First-principles data

HgPbSn$_{2}$Te$_{4}$ (P2/m, no. 10) by BEEF-vdW → calculated energy gap 0.00 eV
GdSeF (P4/nmm, no. 129), in the unit cell of GdSF by GGA-PBEsol → calculated energy gap 0.35 eV
Ca2CuZn3 (R-3m) by SG4 → calculated energy gap 0.00 eV
Hf$_{2}$ZrMoC$_{4}$ (Pmmm, no. 47) by GGA-PBEsol → calculated energy gap 0.00 eV
PdSe$_{2}$ (Pbca, no. 61), under uniaxial strain of +1% in the [100] direction by GGA-PBEsol → calculated energy gap 0.00 eV [experimental value: unstrained PdSe2 (Pbca): band gap = 0.4 eV (powder, resistivity)]
IrZn$_{2}$Ge (P6$_{3}$/mmc, no. 194) by GGA-PBEsol → calculated energy gap 0.00 eV
RbYRuH$_{6}$ (F$\bar{4}$3m, no. 216) by PBE0 → calculated energy gap 4.23 eV
N3SO2F (Cc), at 1.5 GPa by HSE06+D3(BJ) → calculated energy gap 6.23 eV
CoRuAg (I4mm, no. 107) by r²SCAN → calculated energy gap 0.00 eV
BaSrAg$_{2}$P$_{2}$ (P$\bar{3}$m1, no. 164) by M05-2X → calculated energy gap 2.77 eV
Sr3Be3Sb2AsH3 (R3) by evGW0@PBEsol → calculated energy gap 2.26 eV
MgAg$_{2}$SnSe$_{4}$ (P$\bar{4}$2m, no. 111), under uniaxial strain of +1.5% in the [001] direction by MGGAC → calculated energy gap 0.90 eV
RbNaPdC$_{2}$ (P3m1, no. 156) by r²SCAN → calculated energy gap 1.35 eV
SrSnO3 (Imma), +1.5% shear strain between [010] and [100] by HSE → calculated energy gap 3.47 eV [experimental value: unstrained SrSnO3 (Pnma): band gap = 4.0 eV (approximate value)]
Ba2Er2O5 (C2/m) by HSE → calculated energy gap 4.34 eV
ZrWSe$_{2}$Te$_{2}$ (P$\bar{6}$m2, no. 187) by SOGGA → calculated energy gap 0.00 eV